First-principles data

DFT (r2SCAN) predicts that Ba3Ag2Cd2As4 (space group P-3m1) (remark: without LO-TO splitting) has a maximum zone-center phonon frequency (no LO-TO splitting) of 167 cm⁻¹.
SCAN predicts that Ag2HgSiS2Se2 (space group C2) has a computed VBM–CBM gap of 0.55 eV.
PET-MAD-S 1.6+D3(BJ) (machine-learned potential) gives chalcopyrite CuBS2 (+3% uniaxial deformation along [001]) a κ_l,avg (300 K) of 11.63 W/m·K, an in-plane (⊥ c) lattice thermal conductivity at 300 K of 10.90 W/m·K, a lattice thermal conductivity in the c direction at 300 K of 13.09 W/m·K and a Tr(κ_L)/3 at 300 K with zero isotopic mass variance of 11.80 W/m·K.
PET-OMAD-S (machine-learned potential) gives MgZn2O3 (space group P31m) a κ_l,avg (300 K) of 23.96 W/m·K, an in-plane (⊥ c) lattice thermal conductivity at 300 K of 23.22 W/m·K, a lattice thermal conductivity in the c direction at 300 K of 25.43 W/m·K and a Tr(κ_L)/3 at 300 K with zero isotopic mass variance of 25.61 W/m·K.
Experimentally, unstrained ZnSe (cubic, F-43m) has a band gap of 2.67 eV (300 K). DFT (PBEsol) gives zinc-blende ZnSe (space group F-43m) (+1.5% uniaxial strain along [001]) a computed E_g^dir of 1.196 eV.
r2SCAN+rVV10 gives ordered Mg0.25Hg0.75S0.5Te0.5 (space group R3m) an E_f of -0.38 eV per atom.
HSE06+D3(BJ) gives BiSbAs2 (space group R3m) (+1% uniaxial deformation along [1-100]) a mean density of states in a window of roughly ±0.2 eV centred on E_F of 0.126 states/eV per atom, an E_strain of 0.654 meV/atom and a uniaxial stress (tension positive) of 0.794 GPa.
HSE12 gives MoAl (space group Fd-3m) a mean atomic volume of 14.7 A^3/atom.
DFT (r2SCAN) gives RbK2CuSe2 (space group I4/mmm) a CBM effective mass of 0.39 m0.
DFT (r2SCAN) gives PtNiSi (space group P3m1) (+1.2% uniaxial strain along [1-100]) an average lateral strain of -0.467 %.
DFT (r2SCAN) predicts that WCo (space group Pmma) (-0.75% biaxial strain in the (001) plane) has a mean atomic volume of 12.7 A^3/atom.
In experiments on AgIn0.5Ga0.5Te2 (alloy, I-42d), the band gap is 1.16 eV (film, 295 K, optical absorption edge). hybrid DFT (HSE06) predicts that ordered AgIn0.5Ga0.5Te2 (space group I-4) (under 4 GPa pressure) has a computed VBM–CBM gap of 1.34 eV.
WC predicts that K2CdSnS4 (space group C2) has a mean atomic volume of 28.1 A^3/atom.
In experiments on GaN (P63mc) at ambient pressure, the volume is 11.52 Å³/atom (diffraction). DFT (LDA) predicts that zinc-blende GaN (space group F-43m) (at 12 GPa) has a mean atomic volume of 10.5 A^3/atom.
rev-vdW-DF2 predicts that HfTaWMo (space group Pm) (remark: doubtful: it includes the strain energy of another functional's geometry) has an E_f of 0.02 eV per atom.
r2SCAN+rVV10 gives Ge3S2SeTe3 (space group R3) (on the lattice of Hf3S2SeTe3) a computed VBM–CBM gap of 0.00 eV.
DFT (PBEsol) gives LuScAsTe (space group R3m) a mean atomic volume of 23.2 A^3/atom.
PET-OMat-S (machine-learned potential) gives Y3ScPt4 (space group P4/mmm) a mean atomic volume of 20.6 A^3/atom.
MACE-MPA-0 (machine-learned potential) gives NaK3Br4 (space group Cmmm) a θ_D^el of 172.1 K.
vdW-DF-cx predicts that PtNbSe4 (space group P2/m) has an E_f of -0.48 eV per atom.
r2SCAN+D3(BJ) predicts that HfSTe (space group R-3m) has a crystallographic density D_x of 6.997 g cm⁻³, an average nearest-neighbor distance ⟨d_NN⟩ of 2.655 Å, a lattice constant a of 3.798 Å, a unit-cell edge length c of 38.55 Å and an average nearest-neighbor distance at the 3-coordinate Hf site of 2.541 Å.
WC predicts that ordered Hg0.5Mg0.5Se0.75Te0.25 (space group P-4m2) (remark: without LO-TO splitting) has a maximum zone-center phonon frequency (no LO-TO splitting) of 292 cm⁻¹.
r2SCAN+D3(BJ)-ATM gives Ti3RuCu4 (space group P4/mmm) a mean atomic volume of 13.3 A^3/atom.
AM05 gives Sr2CaPd3Si6 (space group C2/m) a mean density of states in a window of roughly ±0.4 eV centred on E_F of 0.309 states/eV per atom.